Computed values

Within r2SCAN+rVV10, TiSn4S6 (Cc, #9) is found to have a calculated least direct gap of 1.70 eV.
Li2GeSe2 (P2_1/m, #11) was studied in HSE06, where its calculated least direct gap equals 1.15 eV and its calculated band gap with spin-orbit coupling equals 1.08 eV.
Within HSE06, paracostibite (cobalt antimony sulfide) is found to have a calculated least direct gap of 1.34 eV. In experiments on it, the band gap is 0.5 eV (pararammelsbergite type, thermal gap, from data above 600 K, resistivity vs temperature).
Within HSE06, Te2S (C2, #5) is found to have a calculated least direct gap of 1.73 eV.
NaMgAs (P4/nmm) was studied in HSE06, where its calculated least direct gap equals 1.82 eV.
Pd2Al2O7 (C2/m, #12) was studied in HSE06, where its calculated least direct gap equals 3.27 eV.
Sb2Te2S (R-3m, #166) was studied in HSE06, where its calculated least direct gap equals 0.46 eV.
Within HSE06, Hf6CI12 (R-3, #148) is found to have a calculated least direct gap of 0.81 eV.
Within HSE06, Ag3PSe4 (I-42m, #121) is found to have a calculated least direct gap of 1.38 eV.
orthorhombic Ga2Se3 (Imm2) was studied in HSE06, where its calculated least direct gap equals 1.58 eV and its calculated band gap with spin-orbit coupling equals 1.48 eV. As measured, Ga2Se3 (phase not stated) has a band gap of 1.98 eV. As measured, Ga2Se3 (α, sphalerite, F-43m) has a smallest direct gap of 2.1 eV.
SrZn(CN2)2 (Ccce, #68) was studied in r2SCANh, where its calculated least direct gap equals 5.01 eV and its density equals 3.79 g/cm³.
Ba16Mn8O25 (P2) was studied in r2SCAN+U, where its calculated least direct gap equals 1.95 eV and its calculated band gap with spin-orbit coupling equals 1.95 eV.
Within r2SCAN+U, sodium nickel oxide (Pmmn, #59) is found to have a calculated least direct gap of 1.15 eV.
Within HSE06, ZnGa2TiN4 (I-42m, #121) is found to have a calculated least direct gap of 4.51 eV, a density of 5.49 g/cm³ and an energy above competing phases of 43 meV/atom.
Within HSE06, HgZn2Te3 (Cc, #9) is found to have a calculated least direct gap of 1.33 eV, a density of 6.39 g/cm³ and an energy above competing phases of 5 meV/atom.
Within r2SCAN+U, La2MnO4 (P4_2/ncm, #138) is found to have a calculated least direct gap of 1.42 eV.
Within HSE06, Na2Zn3Ge3P4S4 (P-4, #81) is found to have a calculated least direct gap of 2.25 eV, a density of 3.37 g/cm³ and an energy above competing phases of 49 meV/atom.
Ga2Al3SI9 (P1, #1) was studied in HSE06, where its calculated least direct gap equals 4.22 eV.
antipolar orthorhombic zirconia was studied in HSE06, where its calculated least direct gap equals 5.52 eV. Experiment gives ZrO2 (monoclinic, P21/c) a smallest direct gap of 5.3 eV (electron energy loss spectroscopy).
Within HSE06+D3, nitrosonium tetrafluoroborate (Pnma, #62) is found to have a calculated least direct gap of 4.95 eV, a density of 2.19 g/cm³ and an energy above competing phases of -67 meV/atom. Measurements on it find a density of 2.185 g/cm³ (orthorhombic).
ordered Ge0.75Si0.25O2 (Cmmm, #65) was studied in HSE06, where its calculated least direct gap equals 4.51 eV and its calculated band gap with spin-orbit coupling equals 4.51 eV.
Within HSE06, silicon monosulfide (Cmc2_1, #36) is found to have a calculated least direct gap of 0.97 eV.
Within HSE06+D3, β-gallium(II) sulfide (P6_3/mmc, #194) is found to have a calculated least direct gap of 2.76 eV, a calculated band gap with spin-orbit coupling of 2.18 eV, a density of 4.05 g/cm³ and an energy above competing phases of -86 meV/atom. As measured, it has a smallest direct gap of 3.05 eV, a band gap of 2.53 eV and a density of 3.86 g/cm³ (hexagonal (lamellar)).
Within HSE06, NaLuO2 (R-3m, #166) is found to have a calculated least direct gap of 5.49 eV, a calculated band gap with spin-orbit coupling of 5.45 eV, a density of 7.22 g/cm³ and an energy above competing phases of -131 meV/atom.